DFT results

With MS-B86bl, we obtain for CrCu<sub>3</sub>Se<sub>4</sub> [P-43m] an average volume per atom of 22 Å³/atom. With MACE-MPA-0 (machine-learned potential), we obtain for ordered Ga<sub>2</sub>Sb<sub>0.5</sub>P<sub>0.5</sub>Bi [I-4] a minimum optical phonon frequency ω<sub>min</sub> at the Γ point (imaginary modes negative) of 51.61 cm⁻¹. Calculations on ordered H<sub>2</sub>Mg<sub>0.5</sub>Cd<sub>0.5</sub>O<sub>2</sub> [P1] with MACE-MPA-0 (machine-learned potential) yield an isotropic shear modulus μ (Hill approximation) of 23.62 GPa, an E<sub>Hill</sub> of 63.07 GPa, a max. Γ phonon freq. (computed cell) of 3666 cm⁻¹, a ΔH<sub>mix</sub> relative to H<sub>2</sub>CdO<sub>2</sub> (Cm) and H<sub>2</sub>MgO<sub>2</sub> (Cm) of 12.44 meV atom⁻¹, a ν<sub>VRH</sub> of 0.335 and a v<sub>L</sub> (polycrystal) of 5.105 km s⁻¹. Calculations on Ca<sub>2</sub>RuN<sub>2</sub> [I4/mmm] with DFT (LDA) yield a density of states N(E) averaged over approximately E<sub>F</sub> ± 0.2 eV of 0.548 states/eV per atom. With DFT-PBEsol, we obtain for HgPbF<sub>6</sub> [R-3] (remark: without LO-TO splitting) a highest Γ-point phonon frequency of 493 cm⁻¹. Calculations on ordered SrMgSi<sub>0.5</sub>Ge<sub>0.5</sub> [Pmc2<sub>1</sub>] with optPBE-vdW yield a ΔH<sub>f</sub> of -0.5 eV/atom. With DFT (LDA), we obtain for Nb<sub>5</sub>Ag [Cmmm] a density of states N(E) averaged over approximately E<sub>F</sub> ± 0.2 eV of 0.984 states/eV per atom. With PET-OMat-S (machine-learned potential), we obtain for ScNbC<sub>2</sub> [R-3m] a bulk modulus B<sub>0</sub> of 221 GPa. Calculations on RuNiCuAl<sub>2</sub> [I4mm] with SevenNet-l3i5 (machine-learned potential) yield an isotropic shear modulus μ (Hill approximation) of 64.17 GPa, an E<sub>Hill</sub> of 171.4 GPa, an elastic modulus C<sub>11</sub> of 239.5 GPa, an elastic modulus C<sub>12</sub> of 151.3 GPa, an elastic modulus C<sub>13</sub> of 131.3 GPa and an elastic modulus C<sub>33</sub> of 257.6 GPa. Measurements on unstrained NbC (Fm-3m) find a resistivity of 35 μΩ cm (295 K, handbook value). With DFT-PBEsol, we obtain for rock-salt niobium carbide (+2% (110) biaxial strain, out-of-plane dimension fixed) an electron-phonon resistivity at 300 K of 24 μΩ·cm. With DFT-HSE06, we obtain for AuGaTe<sub>2</sub> [I-42d] (remark: doubtful: the gap is so narrow that the bands may be inverted) a reciprocal of the direction-averaged inverse hole effective mass of 0.062 m0. With DFT-PBEsol, we obtain for V<sub>6</sub>Mo [R-3] (-3% (0001) biaxial strain) a density of states N(E) averaged over approximately E<sub>F</sub> ± 0.2 eV of 1.373 states/eV per atom.